DFT results

CaMg2Bi2 (space group P-3m1) by PBEsol => harmonic mean of the directional hole effective masses 0.093 m_e, arithmetic mean of the Voigt and Reuss shear moduli 24.00 GPa, E_Hill 59.54 GPa, single-crystal elastic constant C11 72.57 GPa, single-crystal elastic constant C12 26.29 GPa [expt.: hole mass = 0.46 m_e (single crystal, density-of-states mass from room-temperature Seebeck and Hall data)]
Ca2PCl (space group R-3m) by PBEsol => orientationally averaged refractive index in the long-wavelength limit 2.397
half-Heusler zirconium nickel stannide (space group F-43m) by r2SCAN => wavenumber of the lowest-lying optical phonon at the Brillouin zone centre (negative if imaginary) 197.2 cm-1
C54 titanium disilicide (space group Fddd) by PBEsol => density of states N(E) averaged over approximately EF ± 0.2 eV 0.364 states/eV per atom, polarization-averaged intraband plasma energy 5.166 eV, (ρλ)_avg over directions 12.09 10⁻¹⁶ Ω m² [expt.: plasma energy = 4.2 eV (optical)]
MoSi2-type Ni2Ta by PBE => density of states N(E) averaged over approximately EF ± 0.2 eV 0.436 states/eV per atom, average Fermi velocity 4.193 10⁵ m/s
NiAs-type ZrTe (space group P63/mmc) by PBE => volume 24.0 Å³/atom [expt.: volume = 22.75 Å³/atom (diffraction)]
rutile iridium(IV) oxide by PBE => density of states N(E) averaged over approximately EF ± 0.2 eV 0.499 states/eV per atom
ZrHf2B6 (space group R-3m) by PBEsol => speed of sound (longitudinal, polycrystalline) 7.855 km s⁻¹, polycrystalline transverse sound velocity 5.093 km s⁻¹, Debye temperature from elastic wave velocities 776.0 K